Calculated properties

| Compound | Space group | Case | expt. | Theory | Remark | Result |
|---|---|---|---|---|---|---|
| Mg2HgZn2Se5 | I-4m2 | at 0.5 GPa | - | HSE | - | computed band gap 1.93 eV |
| YZrP2 | P4/mmm | - | - | DFT-LDA | - | density of states within about 0.2 eV of the Fermi level 0.335 states/eV per atom; mean Fermi velocity 7.292 10⁵ m/s |
| hafnium tin oxide HfSn2O6 | P-31m | +2.4% uniaxial strain along [0001], other dimensions held | - | N12 | - | static permittivity 18.6 |
| perovskite rubidium calcium hydride | - | - | - | GGA-PBEsol | without LO-TO splitting | top optical phonon 1135 cm-1 |
| Ba2SSe | R-3m | - | - | HSE | - | computed band gap 2.96 eV |
| MgZn3S4 | P-43m | -1.5% biaxial strain in the (001) plane | - | OFR2 | - | volume 19.8 Å³/atom |
| Zn3CdSe2Te2 | Cm | +3.6% biaxial strain in the (001) plane, other dimensions held | - | Stillinger-Weber (force field) | without LO-TO splitting | top optical phonon 286 cm-1 |
| LaPO4 | I41/a | on the lattice of LaAsO4 | unstrained LaPO4 (P21/c): highest zone-centre phonon = 1092 cm⁻¹ (powder, 295 K, infrared absorption) | GGA-PBEsol | without LO-TO splitting | top optical phonon 922 cm-1 |
| rocksalt zirconium carbide | Fm-3m | - | formation enthalpy = -47 kcal/mol (single crystal, 298.15 K) | RPA@r²SCAN | - | energy of formation -0.99 eV/atom |
| SiGe9 | I-4m2 | - | - | r²SCAN+rVV10 | - | hole mass (harmonic mean over directions) 0.083 m_e |
| ZrGeO4 (zirconium germanate) | Cmmm | -2.25% uniaxial strain along [100], other dimensions held | - | rigid-ion Morse (force field) | - | energy relative to the unstrained cell 9.560 meV/atom; uniaxial stress, positive in tension -12.72 GPa |
| Al2IBr | C2/m | - | - | rVV10 | - | mean distance from the Al site to its first shell of neighbours 2.576 Å |